First-principles data

compound & symmetry & theory & computed band gap [eV] & observed \\
\hline
ScBeC & P$\bar{6}$m2, no. 187 & DFT-PBEsol & 0.0 & - \\
Ca$_4$Hg$_3$Zn$_4$F$_{18}$ & P$\bar{1}$, no. 2 & DFT-HSE06 & 3.1 & - \\
RbHgCrO$_4$ & C2/m, no. 12 & r2SCAN+rVV10 & 2.5 & - \\
NaZnAs & Pnma, no. 62 & r2SCAN+rVV10 & 0.9 & - \\
KPd$_2$Te$_3$ & R$\bar{3}$m, no. 166 & DFT-HSE06 & 0.4 & - \\
post-perovskite NaMgF$_3$ & - & DFT-HSE06 & 9.2 & - \\
LaBi$_2$Te$_3$I$_3$ & P31m, no. 157 & HSE06+D3 & 2.4 & - \\
CsBrF & I4/mmm, no. 139 & DFT-HSE06 & 3.9 & - \\
double perovskite Ba$_2$ScTaO$_6$ & Fm$\bar{3}$m, no. 225 & DD-r2SCANH with spin-orbit coupling & 5.5 & band gap = 4.66 eV (powder, diffuse reflectance) \\
RbI$_2$F & P4/mmm, no. 123 & r2SCAN+rVV10 & 1.0 & - \\
Ag$_2$Te$_3$ & P2$_1$2$_1$2, no. 18 & DFT-HSE06 & 0.9 & - \\
MgZnO$_2$ & R$\bar{3}$m, no. 166 & DFT-HSE06 & 4.5 & Mg0.5Zn0.5O (alloy): band gap = 4.5 eV (film) \\
BaAg$_2$Bi$_2$ & Cmmm, no. 65 & DFT-r2SCAN & 0.0 & - \\
Al(IO$_3$)$_2$F & P4bm, no. 100 & DFT-r2SCAN & 3.6 & - \\
ScOBr & Cmcm, no. 63 & DFT-HSE06 & 4.7 & - \\
HAsO$_2$ & P2$_1$/c, no. 14 & DFT-HSE06 & 5.0 & - \\
Al5GeSb4 & I-4 & r2SCAN+rVV10 & 0.0 & - \\
K$_3$Ag$_3$As$_2$ & R$\bar{3}$m, no. 166 & DD-r2SCANH with spin-orbit coupling & 1.8 & - \\
Sr2(BN2)(N3) & R-3m & DFT-HSE06 & 3.3 & - \\
K2SrCoH5 & I4mm & DFT-r2SCAN & 0.3 & - \\
CsAuBrCl$_2$ & I4/mmm, no. 139 & DFT-HSE06 & 1.1 & - \\
Rb$_2$AsCl$_5$ & I4mm, no. 107 & DFT-HSE06 & 4.1 & - \\
Na$_2$GeO$_3$ & Cmc2$_1$, no. 36 & DFT-HSE06 & 4.9 & - \\
Li$_2$TcN$_3$ & Cmc2$_1$, no. 36 & DFT-HSE06 & 2.5 & - \\